When LaSc2H3At6 [Cm] is calculated with r²SCAN+D3(BJ), the hole mass (harmonic mean over directions) is 1.019 m_e. We ran r²SCAN on Ni2AuSn [Cmcm] and found that its lattice constant a is 6.008 Å, its lattice constant b is 8.895 Å, its lattice constant c is 4.328 Å, its density is 12.44 g/cm³ and its mean distance to the nearest neighbour is 2.606 Å. We ran r²SCAN-L on CdAlSbSe [R3m] and found that its calculated band gap is 0.81 eV. When tetragonal Ru2Al3 intermetallic [#139] is calculated with OFR2, the density of states within about 0.2 eV of the Fermi level is 0.269 states/eV per atom. When rhombohedral SrSnS2 (strontium tin sulfide) [#166] is calculated with HSE, the calculated band gap is 1.91 eV. We ran PET-MAD-S 1.6 (machine-learned potential) on Cu2HgGeSe2Te2 [Fmm2] and found that its volume is 26.0 Å³ per atom. We ran HSE on ReB2 [R-3m] (+1.6% biaxial strain in the (10-10) plane) and found that its density of states within about 0.2 eV of the Fermi level is 0.226 states/eV per atom, its energy relative to the unstrained cell is 10.30 meV/atom and its mean in-plane stress, positive in tension is 11.27 GPa. We ran r²SCAN on monoclinic Cd2Ge2BiAs3 [#5] and found that its formation energy is -0.06 eV per atom. We ran PET-OMat-S (machine-learned potential) on hexagonal lithium zinc phosphide [#186] and found that its shear modulus (Hill average) is 41.04 GPa, its Young's modulus (Hill average) is 99.36 GPa, its elastic constant C11 is 123.5 GPa, its elastic constant C12 is 51.04 GPa, its elastic constant C13 is 16.04 GPa and its elastic constant C33 is 108.8 GPa. When trigonal MgLuPt2Al2 intermetallic [#164] is calculated with MACE-MPA-0 (machine-learned potential) (remark: without LO-TO splitting), the highest zone-center phonon is 322 cm⁻¹. We ran LDA on orthorhombic ordered In0.5Ga0.25Al0.25Sb [#38] and found that its volume is 30.8 Å³ per atom. We ran HSE on orthorhombic BeZn2Se3 (beryllium zinc selenide) [#44] (on the lattice of BeZn2S3) and found that its calculated band gap is 3.20 eV. We ran DD-RSH-CAM on cubic Li6OTe2 [#225] and found that its calculated band gap is 2.20 eV. We ran SevenNet-l3i5 (machine-learned potential) on orthorhombic Ca2Ga2O5 (calcium gallium oxide) [#69] and found that its elastic Debye temperature is 499.5 K. We ran LDA on orthorhombic B3AlSb3As [#38] (at 1.5 GPa) and found that its calculated smallest direct gap is 0.629 eV. We ran r²SCAN+rVV10 on orthorhombic LuSBr [#59] and found that its calculated band gap is 3.13 eV. We ran PET-OMat-S (machine-learned potential) on tetragonal aluminum arsenide [#136] (remark: without LO-TO splitting) and found that its highest zone-center phonon is 367 cm⁻¹. In experiments on AlAs (zinc blende, F-43m), the highest zone-centre phonon is 363 cm⁻¹ (Raman). We ran MS-PBEl on VFeF6 [R-3] (remark: doubtful: it includes the strain energy of another functional's geometry) and found that its formation energy is -2.53 eV per atom. When rhombohedral ordered In0.4Ga0.4Al0.2As [#160] is calculated with GGA-PBEsol, the formation energy is -0.26 eV per atom. When Ga4B2As3Sb3 [P3m1] (+1.5% biaxial strain in the (0001) plane, other dimensions held) is calculated with GGA-PBEsol, the lowest optical phonon at the zone centre (negative if imaginary) is 32.33 cm⁻¹. When monoclinic ordered Cd0.75Hg0.25S0.25Se0.75 [#6] is calculated with Stillinger-Weber (force field), the transverse speed of sound in a polycrystal is 2.186 km/s and the elastic Debye temperature is 241.5 K. We ran TM on Sc2TaNbO8 [C2] and found that its calculated band gap is 3.46 eV. When Ag2ZnSiTe4 [I-4] is calculated with evGW0@r²SCAN, the calculated smallest direct gap is 1.615 eV. We ran LDA on In5As3Sb2 [I-4m2] and found that its volume is 30.0 Å³ per atom.